Simulation summary

orthorhombic tantala in Pbam, orthorhombic
functional: DFT (r2SCAN)
mean atomic volume: 17.3 A^3/atom
expt.: Ta2O5 (Pmmm): volume = 12.73 Å³/atom (diffraction)